Computed values

CoHo5Sb2 (space group Pnma); r²SCAN+rVV10; elongation of the equilibrium shape: 1.08; flatness of the equilibrium shape: 1.142; mean surface energy of the equilibrium shape: 1.20 J/m²; formation energy of a 5 nm particle: -0.566 eV per atom; sphericity of the equilibrium shape: 0.95
PrTlTe2 (space group R-3m); r²SCAN+rVV10; volume: 36.4 Å³ per atom
1T-zirconium ditelluride (space group P-3m1); r²SCAN+D4; density: 6.08 g/cm³; states at Fermi level: 0.169 per eV per atom [measured: density = 6.38 g/cm³]
SrK2P4O12 (space group I-4); DFT (r2SCAN) (remark: with most of the surface rearranged); elongation of the equilibrium shape: 1; flatness of the equilibrium shape: 1.27; share of the equilibrium shape on its main form of face: 71 %; mean surface energy of the equilibrium shape: 0.42 J/m²; formation energy of a 5 nm particle: -2.546 eV per atom; sphericity of the equilibrium shape: 0.89
orthorhombic MoCaO3; r²SCAN+U; lowest optical vibration at Γ: 111 cm⁻¹
ZrPd24Sr7O32 (space group Im-3); DFT (r2SCAN); volume: 12.4 Å³ per atom
Pt2Co13 (space group P-1); DFT (r2SCAN); energy of the cheapest swap of two unlike atoms: -0.05 eV
WLi4O5 (space group P-1); hybrid DFT (HSE06); computed least direct gap: 5.20 eV; computed band gap with spin-orbit coupling: 5.11 eV; density: 5.46 g/cm³; energy above competing phases: -29 meV/atom [measured: band gap = 4.12 eV (powder, UV-Vis diffuse reflectance), optical gap = 4.12 eV (powder, absorption onset in UV-Vis diffuse reflectance)]
Ta5Ge3 (space group I4/mcm); r²SCAN+rVV10; net moment: 0.00 μB per atom
Ag3BiSe4 (space group C2/m), (11-1) surface; r²SCAN+rVV10 (remark: perhaps lowered by a distortion); surface energy: 0.53 J/m²
Pt9Dy2Ge3 (space group C2/c); DFT (r2SCAN); bulk modulus: 186 GPa
GST124 (space group R3m), scheme: MBD-FI, parts: layers; HSE06 without dispersion (on r²SCAN+rVV10's structures); exfoliation energy in HSE06 without a dispersion term: 1.8 meV/Å²
Ca3Zn2P4 (space group C2/m); DFT (r2SCAN); volume: 20.3 Å³ per atom
Ga26PtAs27 (space group F-43m); DFT (r2SCAN); net moment: 0.00 μB per atom
LiNbO3-type zinc metatitanate (space group R3c), V(Zn)[0] defect; DFT (r2SCAN); change of the net moment by a vacancy: 1.36 μB
Al4Co3 (space group R-3m), (01-12) surface; DFT (r2SCAN); work function: 4.53 eV
SnPd2Sr2 (space group Fdd2); r²SCAN+rVV10; elongation of the equilibrium shape: 1.04; flatness of the equilibrium shape: 1.077; share of the equilibrium shape on its main form of face: 30 %; mean surface energy of the equilibrium shape: 0.99 J/m²; formation energy of a 5 nm particle: -0.587 eV per atom; sphericity of the equilibrium shape: 0.97
C3H3O3N7 (space group P-1), Sb(O) defect; the study of a defect (r²SCAN+rVV10, against HSE06's band edges); defect's formation energy in mid-gap, under the growth that favours it: 0.70 eV
TiTl2Ge3O9 (space group P6_3/m); hybrid DFT (HSE06); energy of formation: -1.82 eV per atom
MgZn4O5 (space group P3m1); r²SCAN+rVV10; volume: 11.7 Å³ per atom
CrB-type CoTh; DFT (r2SCAN); net moment: 0.00 μB per atom
tristrontium aluminate (space group I4/mmm); r²SCAN, averaged at 300 K, over all directions; mean hole mass: 1.15 mₑ
BiY2O2 (space group I4/mmm); r²SCAN+rVV10; bulk modulus: 79 GPa
GaY2S (space group I4_1/amd); r²SCAN+rVV10; bulk modulus: 77 GPa
NiZr2Ge2 (space group C2/m), (001) surface, no spin; DFT (r2SCAN); surface energy: 1.74 J/m²
Li2GeN2 (space group P21/c); DFT (r2SCAN); shear modulus: 47 GPa; Young's modulus: 120 GPa
PbZnCa (space group P6_3/mmc); DFT (r2SCAN); computed band gap: 0.00 eV
barium zinc pyrophosphate (space group P-1); r²SCAN+rVV10; volume: 12.8 Å³ per atom [measured: volume = 13.01 Å³/atom (diffraction)]
Cd3HgSe4 (space group P-43m); G0W0@r²SCAN (with r²SCAN's spin-orbit coupling added); computed least direct gap by G0W0 with spin-orbit coupling: 1.03 eV; computed excess of the least direct gap over the band gap by G0W0 with spin-orbit coupling: 0.00 eV
Al2Zr3N (space group P4_132); hybrid DFT (HSE06); computed band gap: 0.00 eV
Al3Mg9Sr (space group C2/m), (021) surface; DFT (r2SCAN) (remark: on the SrMg4 side of (021), next to Mg and Sr); barrier to splitting gaseous H2 in r2SCAN: 0.421 eV; barrier to splitting adsorbed H2 in r2SCAN: 0.51 eV; transition-state energy for splitting H2 in r2SCAN: 0.42 eV; energy of H2's fragments side by side in r2SCAN: -0.88 eV
MgLa3N (space group Pm-3m); r²SCAN+rVV10; volume: 27.5 Å³ per atom